Calculated properties

| Crystal | Space group | Case | Functional | Remark | Result | expt. |
|---|---|---|---|---|---|---|
| ScAg3As2O8 | C2/m | +1% uniaxial strain along [010] | B3PW91 | - | calculated direct gap Eg,dir 3.114 eV | - |
| ScAl4P5 | I-4 | - | HSE06 | - | calculated direct gap Eg,dir 2.624 eV | - |
| zinc-blende GaN | F-43m | at 3 GPa | DSH | - | calculated direct gap Eg,dir 3.497 eV | GaN (zincblende, F-43m) at ambient pressure: band gap = 3.3 eV (0 K, direct) |
| GeAs4STe6 | P-3m1 | - | HSE06 | - | calculated direct gap Eg,dir 0.607 eV; hole conductivity effective mass (directional harmonic mean) 0.226 m_0 | - |
| Al2O3 | Cmc2_1 | +1% biaxial strain in the (001) plane | LDA | - | calculated direct gap Eg,dir 4.108 eV | unstrained Al2O3 (α, R-3c): band gap = 8.7 eV (single crystal) |
| wurtzite BP | - | +1.6% uniaxial strain along [0001] | CAM-B3LYP | - | calculated direct gap Eg,dir 6.735 eV | BP (F-43m): smallest direct gap = 4.25 eV (film, photo- and electroreflectance) |
| NaLi3TiS4 | P-43m | - | WC | - | calculated direct gap Eg,dir 2.842 eV | - |
| Ba2OTe | P4/nmm | +4.5% shear strain between [001] and [100] | HSE06 | - | calculated direct gap Eg,dir 2.630 eV | unstrained Ba2OTe (P4/nmm): band gap = 2.93 eV (single crystal, optical absorption edge) |
| PbCd3TeSSe2 | Cm | on the lattice of PbZn3TeSSe2 | HSEsol | doubtful: a control may not isolate what it is meant to, or may not be quite as described | calculated direct gap Eg,dir 2.346 eV | - |
| NaSe | R3m | - | HSE06 | - | calculated direct gap Eg,dir 1.379 eV | - |
| PtS | P42/mmc | +2.25% shear strain between [110] and [001] | revPBE0 | - | calculated direct gap Eg,dir 2.521 eV | unstrained PtS (P42/mmc): band gap = 0.64 eV (thermal gap) |
| LaInSe2 | R3m | - | DSH+SOC | - | calculated direct gap Eg,dir 2.401 eV | - |
| GaNbO4 | F-43m | -0.75% uniaxial strain along [110] | WC | - | calculated direct gap Eg,dir 5.259 eV | - |
| wurtzite AlAs | P6_3mc | - | evGW@r²SCAN | - | calculated direct gap Eg,dir 2.976 eV | AlAs (F-43m): smallest direct gap = 3.13 eV |
| TaIrSi | F-43m | -4.5% uniaxial strain along [111], other dimensions held | DSH | - | calculated direct gap Eg,dir 1.703 eV | - |
| InGa2P2As | I-4m2 | at 0.5 GPa | GW (G0W0@r²SCAN) | - | calculated direct gap Eg,dir 1.721 eV | - |
| stannite-type Cu2CdGeTe4 | - | on the lattice of Cu2ZnGeTe4 | HSE06 | - | calculated direct gap Eg,dir 0.871 eV | - |
| Na3AgI3Br | Pm-3m | - | r²SCAN0 | - | calculated direct gap Eg,dir 4.172 eV | - |
| Ga2Al4P3As3 | P3m1 | - | PBEsol | - | calculated direct gap Eg,dir 1.273 eV | - |
| B2NP | P-4m2 | at 6 GPa | PBE0 | - | calculated direct gap Eg,dir 2.071 eV | - |
| KGaPH | P3m1 | - | SOGGA11-X | - | calculated direct gap Eg,dir 4.570 eV | - |
| WSeCl4 | P-1 | on the lattice of WSCl4 | DD-r²SCANH | - | calculated direct gap Eg,dir 2.972 eV | - |
| Cd2Sn2ZnSe5 | R3m | - | optB86b-vdW | - | calculated direct gap Eg,dir 0.539 eV | - |
| NSe2O | P-1 | at 2 GPa | SCAN+rVV10 | - | calculated direct gap Eg,dir 1.225 eV | - |
| BaLu2O4 | Cmcm | - | HSE06 | - | calculated direct gap Eg,dir 4.444 eV | - |
| ZnGa4P4S | R3m | - | r²SCAN+SOC | - | calculated direct gap Eg,dir 1.881 eV | - |
| ZnSe | R3m | - | HSE06 | - | calculated direct gap Eg,dir 2.475 eV | ZnSe (F-43m): band gap = 2.6 eV (0 K) |
| SnZn4Te5 | Imm2 | - | PBEsol | - | calculated direct gap Eg,dir 1.227 eV | - |
| Ga3AlP2Sb2 | Pmm2 | - | evGW@r²SCAN | - | calculated direct gap Eg,dir 1.136 eV | - |
| alpha-ZnP2 | P43212 | +1% biaxial strain in the (001) plane | HSE06 | - | calculated direct gap Eg,dir 2.223 eV | unstrained ZnP2 (P41212): smallest direct gap = 2.46 eV (optical spectra) |
| Ag2In2TeS3 | C2 | - | mTASK | - | calculated direct gap Eg,dir 1.506 eV | - |
| In4AlAs4Sb | R3m | +1.5% shear strain between [1-100] and [11-20] | GW (G0W0@r²SCAN) | doubtful: the result may have an error that comes from the set-up or the analysis | calculated direct gap Eg,dir 0.526 eV | - |